When Pb3CdSe4 (C2/m) (+3% biaxial strain in the (100) plane, other dimensions held) is calculated with DFT (PBEsol), the calculated min. direct gap is 0.828 eV. We ran HSE06@PBE on Rb₂TaNbO₆ (P4/mmm) (under +1.8% shear between [110] and [001]) and found that its calculated min. direct gap is 3.658 eV. When Ta₂O₅ (Pmmn) is calculated with TPSS, the calculated min. direct gap is 3.025 eV. Measurements on Ta2O5 (Amm2) find a band gap of 4.0 eV (powder, diffuse reflectance). When Rb₃AuO₂ (R-3c) is calculated with DFT (PBE), the calculated min. direct gap is 1.923 eV. When Mo₂S₃Te (P3m1) is calculated with r2SCAN meta-GGA, the calculated min. direct gap is 1.021 eV. When 1T-HfS₂ is calculated with PW91, the calculated min. direct gap is 1.776 eV. We ran r2SCAN meta-GGA on In₇GaTeSe₇ (P3m1) and found that its calculated min. direct gap is 0.595 eV. We ran r2SCAN+D3(BJ) on zinc-blende GaP and found that its calculated min. direct gap is 2.398 eV. Measurements on GaP (F-43m) find a smallest direct gap of 2.78 eV (E0 end point of the alloy series). When NaO (Immm) (-3.6% isotropic strain within the (010) plane) is calculated with HSE06@PBE, the calculated min. direct gap is 4.025 eV. We ran DFT (PBEsol) on B₃NP₂ (P3m1) and found that its calculated min. direct gap is 0.994 eV. We ran PBE0@PBE on Ga₂PAs (P-4m2) (in the unit cell of Al₂PAs) and found that its calculated min. direct gap is 2.494 eV. As measured, GaP0.5As0.5 (alloy, F-43m) has a smallest direct gap of 2.04 eV (polycrystal, 1e+17 carriers per cm³, 300 K, electroreflectance). When α-Zn₃P₂ (+2% isotropic strain within the (001) plane) is calculated with rSCAN, the calculated min. direct gap is 0.444 eV. In the lab, unstrained Zn3P2 (tetragonal, P42/nmc) shows a band gap of 1.5 eV (direct).